With Hartree-Fock, we obtain for CdHg3Zn4Se8 (No. 156) a volume per atom of 28.3 Å3/atom.
Calculations on Ag3Ge (No. 194) with WC yield a calculated band gap Eg of 0.00 eV.
With LAK, we obtain for Pd2Te3 (R-3m) (remark: doubtful: it includes the strain energy of another functional's geometry) a ΔEf of -0.18 eV/atom.
Calculations on HfO2 (No. 60) with evGW@r²SCAN yield a calculated band gap Eg of 7.31 eV. In the lab, HfO2 (amorphous) shows a band gap of 5.7 eV (electron energy loss spectroscopy).
With PBEsol, we obtain for CoPt (No. 166) (at 9 GPa) a volume per atom of 12.6 Å3/atom. Experiment gives CoPt (P4/mmm) at ambient pressure a volume of 13.34 Å³/atom (diffraction).
With HSE06, we obtain for Mo2GaC (No. 166) a calculated band gap Eg of 0.00 eV. As measured, Mo2GaC (MAX phase) has a band gap of 0 eV (a metal, no gap).
Calculations on BaRhO6Br (No. 149) with EV93 yield a hole conductivity effective mass (directional harmonic mean) of 2.266 mₑ.
Calculations on C16H24Br4CuN2 (No. 5) with LDA (remark: doubtful) yield a hole conductivity effective mass (directional harmonic mean) of 5.575 mₑ.
Calculations on AgC2N3 (No. 63) (-1% uniaxial strain along [001]) with TASK (remark: doubtful) yield a hole conductivity effective mass (directional harmonic mean) of 1.066 mₑ.
With PBEsol, we obtain for Co4AgNiAl2 (No. 65) a magnetization M of 0.60 Bohr magnetons per atom.
Calculations on Ta2W2Ir (No. 139) with PBEsol yield a ΔEf of -0.21 eV/atom.
Calculations on MgZn3Se2Te2 (No. 35) with PET-MAD-S 1.6 (machine-learned potential) yield a shear modulus (VRH average) of 23.19 GPa, an isotropic Young's modulus in the Voigt–Reuss–Hill (VRH) scheme of 60.07 GPa, a Poisson's ratio (Hill) of 0.295, a vL (polycrystal) of 4.014 km s⁻¹, a transverse elastic wave velocity in the polycrystal of 2.164 km s⁻¹ and a Debye temperature derived from elastic moduli of 241.1 K.